Simulation summary

[HSE12s+SOC] Ti2HfSi3 (space group P-1): calculated band gap E_g = 0.0 eV
[WC] PdVTa (space group P4mm): calculated band gap E_g = 0.0 eV
[HISS] W2MoSe2Te4 (space group P3m1): calculated band gap E_g = 0.6 eV
[HSEsol] PbGe3 (space group P-4m2): calculated band gap E_g = 0.0 eV
[RS-DDH] ScYSe2O6F2 (space group Pm): calculated band gap E_g = 6.4 eV
[r2SCAN+D3(BJ)] C2H3N (space group P21/c), at 1.5 GPa: calculated band gap E_g = 6.8 eV
[r²SCAN] Nb6GaAl (space group P-6m2): calculated band gap E_g = 0.0 eV
[HSE] PtTiGe (space group P4/nmm), +0.75% biaxial strain in the (001) plane: calculated band gap E_g = 0.0 eV
[HSE] anatase TiO2 (space group I41/amd), +0.75% shear strain between [001] and [110]: calculated band gap E_g = 3.7 eV; vs measured: unstrained TiO2 (anatase, I41/amd): band gap = 3.2 eV (bulk)
[HSE] Al3CuRh2 (space group P4/mmm): calculated band gap E_g = 0.0 eV
[HSE] Ca4Mg2As2BiSb (space group Cm), -0.5% uniaxial strain along [001]: calculated band gap E_g = 1.6 eV
[HSE] MnAgCuAl (space group F-43m), +2% biaxial strain in the (001) plane: calculated band gap E_g = 0.0 eV
[vdW-DF] Cd2Sn3S3Se2 (space group R-3m): calculated band gap E_g = 0.3 eV
[HSE] CSi5 (space group R32), -0.5% biaxial strain in the (0001) plane: calculated band gap E_g = 0.8 eV
[HSE] Sr4ZnO5 (space group I4): calculated band gap E_g = 4.1 eV
[r²SCAN] Sn2Cd4STe5 (space group P3m1): calculated band gap E_g = 0.0 eV
[AM05] Al2GaN2As (space group P3m1): calculated band gap E_g = 0.0 eV
[r²SCAN] Mn4Pt3 (space group R3), at 10 GPa (remark: not the ground state): calculated band gap E_g = 0.0 eV
[HSE] BiAuCs2 (space group Cmcm): calculated band gap E_g = 1.3 eV
[HSE] wurtzite-stannite ZnCu2GeS4 (space group Pmn21), -1.6% uniaxial strain along [010]: calculated band gap E_g = 1.8 eV; vs measured: unstrained ZnCu2GeS4 (wurtz-stannite, Pmn21): band gap = 2.14 eV (indirect, E parallel to b, extrapolated to 0 K, polarised optical absorption)
[r²SCAN] AlGeTaO6 (space group P42nm): calculated band gap E_g = 2.6 eV
[GLLB-SC] SrHgGeSe4 (space group Ama2): calculated band gap E_g = 2.3 eV; vs measured: band gap = 2.42 eV (powder)
[GGA-PBEsol] InSbF6 (space group C2/m), +3% uniaxial strain along [100]: calculated band gap E_g = 2.7 eV
[r2SCAN+D3(BJ)] Y2Na2SbCl5 (space group I4/mmm), at 1 GPa: calculated band gap E_g = 0.4 eV